Ba2VIrO6 in Fm-3m was studied in PBE+U, where its lattice parameter a equals 8.014 angstrom.

Within MACE-MPA-0 (machine-learned potential), AlIn2P2As in I-4m2 (remark: without LO-TO splitting) is found to have an ω_max(Γ) of 378 cm-1.

Within GGA-PBE, GaIn2YAs4 in Pmm2 is found to have a mean atomic volume of 23.2 Å^3/atom.

V3NbO8 in Cmmm ([001]–[100] shear strain: +4.5%) was studied in GGA-PBE, where its average nearest-neighbor distance ⟨dNN⟩ equals 1.942 angstrom, its distance from vanadium to the closest atom in its first coordination shell equals 1.902 angstrom and its longest V bond length in the first coordination shell equals 2.030 angstrom.

NiFeB in Ima2 (+2.4% [010] uniaxial strain, lateral dimensions fixed) was studied in GGA-PBEsol, where its net spin moment equals 0.73 μ_B/atom.

Within GGA-PBEsol, BiPbMnBa in Imm2 (under uniaxial strain of +3.6% in the [001] direction) is found to have a density of electronic states g(E) within roughly 0.2 eV on either side of the Fermi level of 0.570 states/eV per atom and a largest atomic spin magnetic moment of 3.960 μ_B.

Within PET-MAD-S 1.6 (machine-learned potential), SnCd3Pt2 in R3m is found to have a minimum optical phonon frequency ω_min at the Γ point (imaginary modes negative) of 42.04 cm-1.

Si3GeN4SeO in P1 (-1.5% (100) biaxial strain) was studied in GGA-PBEsol, where its strain energy equals 5.992 meV atom⁻¹ and its average in-plane normal stress (+ tensile, − compressive) equals -5.012 GPa.

Ga4In4P5As3 in Cm (+1.6% [010] uniaxial strain, lateral dimensions fixed) was studied in HSE, where its calculated lowest direct band-gap energy E_dir equals 0.946 eV.

GaIn3N4 in Pm (+1.5% (001) biaxial strain) was studied in CHGNet 0.3.0+D3(BJ) (machine-learned potential), where its strain energy equals 2.696 meV atom⁻¹ and its average in-plane normal stress (+ tensile, − compressive) equals 1.952 GPa.

WTa5N6 in C2/m was studied in LDA, where its density of electronic states g(E) within roughly 0.4 eV on either side of the Fermi level equals 0.301 states/eV per atom.

Within r2SCAN+D3(BJ), phosphorus tribromide in P6_3 (-1% (0001) biaxial strain) is found to have a strain energy of 0.263 meV atom⁻¹ and an average in-plane normal stress (+ tensile, − compressive) of -0.109 GPa.

In3Li5O4 in C2/m was studied in MACE-MPA-0 (machine-learned potential) (remark: doubtful: it relaxed to a cell whose proportions differ from the given one's by over 8%), where its mean atomic volume equals 13.5 Å^3/atom.

Within GW (G₀W₀@PBE), cubic BTO in Pm-3m (remark: doubtful: the step to a band edge, which was taken from another method's bands, may not hold here) is found to have a calculated lowest direct band-gap energy E_dir of 3.171 eV. In experiments on it, the band gap is 3.41 eV (thermal gap from high-temperature equilibrium conductivity (above 600 C), conductivity minimum vs PO2).

Pt3Ti3GeSi2 in P-6 was studied in SevenNet-0 (machine-learned potential), where its ΔHf equals -0.93 eV per atom.

orthorhombic tridymite (SiO2) in C2221 was studied in GGA-PBE, where its mean atomic volume equals 15.6 Å^3/atom. In experiments on it, the volume is 15.08 Å³/atom (diffraction).

Within GGA-PBEsol, bismuth(III) arsenate in I-4 (pressure: 1 GPa) is found to have an average nearest-neighbor distance ⟨dNN⟩ of 1.802 angstrom, a distance from arsenic to the closest atom in its first coordination shell of 1.717 angstrom and a longest As bond length in the first coordination shell of 1.717 angstrom.

In2GaAlAs4 in P-4m2 was studied in GGA-PBE, where its lattice parameter a equals 4.211 angstrom, its c-axis length equals 11.94 angstrom, its density ρ equals 4.910 g/cm^3 and its average nearest-neighbor distance ⟨dNN⟩ equals 2.547 angstrom.

Within GGA-PBE, MoTa in Cmmm (+0.75% (100) biaxial strain) is found to have a lattice parameter a of 3.218 angstrom, a cell parameter along the b axis of 4.696 angstrom, a c-axis length of 4.515 angstrom, a density ρ of 13.48 g/cm^3, an average nearest-neighbor distance ⟨dNN⟩ of 2.772 angstrom and a distance from molybdenum to the closest atom in its first coordination shell of 2.772 angstrom.

Within GGA-PBEsol, wurtzite gallium(III) phosphide is found to have a mean atomic volume of 20.1 Å^3/atom. Measurements on GaP (F-43m) find a volume of 20.24 Å³/atom (diffraction).

NiCo4Si10 in C2/m (under uniaxial strain of +1.6% in the [001] direction) was studied in optB88-vdW, where its density of electronic states g(E) within roughly 0.4 eV on either side of the Fermi level equals 0.291 states/eV per atom.

Hf2MgCaP4 in P4/mmm was studied in MACE-MPA-0 (machine-learned potential), where its bulk modulus equals 95 GPa.

NiCoSi4 in P4/mmm was studied in optB88-vdW, where its density of electronic states g(E) within roughly 0.2 eV on either side of the Fermi level equals 0.208 states/eV per atom.

Within GGA-PBE, ZnSnCs2Br6 in I4/m is found to have an electron band mass of 0.25 m₀.